We ran RPBE on the (010) surface of La3Ru2Sn3 [Cmcm] and found that its N adsorption energy (RPBE) is -0.65 eV.
We ran r²SCAN+rVV10 on ZnInPSe [R3m] and found that its formation energy is -0.57 eV per atom.
When Co12Ni17 [I-43m, No. 217] is calculated with r²SCAN, the computed energy gap is 0.00 eV.
When ordered Cd0.8Zn0.2Se [I-4m2, No. 119] is calculated with r²SCAN+rVV10, the V/N is 27.1 Å³/atom.
We ran r²SCAN+rVV10 on ErO(NO3) [Aem2, No. 39] and found that its mass density is 5.81 g/cm^3 and its formation energy with respect to competing phases is 15 meV atom⁻¹.
When HfGeTe4 [Cmc2_1, No. 36] is calculated with an optimally tuned hybrid (PBE-based), the tuned SR EXX fraction is 24.2 % and the spread of the Wannier function used for tuning is 3.74 Å².
We ran r²SCAN on Mn8Ge [Fmmm, No. 69] and found that its elastic shear modulus is 36 GPa and its Young's modulus of elasticity is 94 GPa.
When the (10-1) surface of La2WN3 [C2/m] is calculated with r²SCAN, the surface formation energy is 1.31 J/m².
We ran HSE on Rb3GdBr6 [C2] and found that its computed energy gap is 5.63 eV.
When the (010) surface of PbW2O8 [P2/c] is calculated with r²SCAN, the surface formation energy is 0.52 J/m².
When a tin substitutional on tellurium in ordered CdTe0.75Se0.25 [Pmm2, No. 25] is calculated with the study of a defect (r²SCAN+rVV10, against HSE06's band edges), the ΔEf of the defect at midgap under optimal growth conditions for its formation is 1.92 eV.
We ran r²SCAN on a (10-13)-oriented surface of Cu2AgSn [P6_3/mmc, No. 194] and found that its surface formation energy is 1.01 J/m².
We ran RPBE on a (10-10)-oriented surface of niobium germanium carbide MAX phase [P6_3/mmc, No. 194] and found that its O adsorption energy (RPBE) is -0.812 eV.
We ran r²SCAN for the defects, against the other code's G0W0 band edges on zircon-type ZrSiO4 and found that its p-type pinning level above the G0W0 valence band edge is 1.53 eV and its n-type doping limit below the G0W0 CBM is 0.54 eV.
When Mg4Te3S [Pmm2] is calculated with the study of doping limits (r²SCAN+rVV10, against HSE06's band edges), the n-type doping limit below the conduction band minimum is -0.47 eV, the VBM-referenced Fermi energy at the hole-doping limit is 0.14 eV and the max(n-type doping limit below CBM, p-type doping limit above VBM) is 0.14 eV.
We ran RPBE on the (101) surface of ZrCuSn [Pnma] and found that its H adsorption energy (RPBE) is -0.763 eV, its ΔE_ads(CO) at the RPBE level is -1.90 eV and its RPBE ΔΔE_ads (H − CO) is 1.14 eV.
When lanthanum borate [Pnma, No. 62] is calculated with r²SCAN, the mass density is 5.30 g/cm^3, the formation energy with respect to competing phases is -69 meV atom⁻¹ and the cohesive energy (E_coh) is 7.07 eV per atom. In the lab, LaBO3 (high-temperature monoclinic, P21/m) shows a density of 5.06 g/cm³ (directly measured density).
When InGa3N4 [Pmn21] is calculated with HSE, the hole Fermi surface complexity factor (HSE06) is 1.3, the smallest principal hole effective mass (HSE06) is 0.90 mₑ, the HSE06-calculated hole mass mh along the highest-mass direction is 1.86 mₑ, the smallest HSE06 direct gap between the top two valence bands near the band edge is 0.01 eV, the assured p-type complexity factor at the HSE06 level is 1.3 and the assured m*_DOS,h (HSE06) is 1.55 mₑ.
When Sc2BiTe [P-6m2, No. 187] is calculated with r²SCAN+rVV10, the V/N is 26.4 Å³/atom.
We ran HSE on CaGe2O5 [P-1, No. 2] and found that its computed minimum direct band gap is 4.64 eV, its bandgap calculated with spin–orbit coupling (SOC) is 4.61 eV, its mass density is 4.82 g/cm^3 and its formation energy with respect to competing phases is 3 meV atom⁻¹. As measured, CaGe2O5 (phase not stated) has a density of 4.86 g/cm³.
When Mg7Ta16AsO48 [Fmmm, No. 69] is calculated with HSE, the total magnetic moment per atom is 0.00 μB/atom.
When hcp iron [P6_3/mmc, No. 194] (spin-unpolarized) is calculated with r²SCAN, the V/N is 9.9 Å³/atom. In experiments on Fe (Im-3m), the volume is 11.78 Å³/atom (298 K, diffraction).
When La4As3 [I-43d, No. 220] is calculated with GGA-PBEsol, the formation energy is -1.35 eV per atom.
We ran optB86b-vdW on a (001)-oriented surface of Ta3Te2 [I4/mmm, No. 139] and found that its surface formation energy is 0.25 J/m².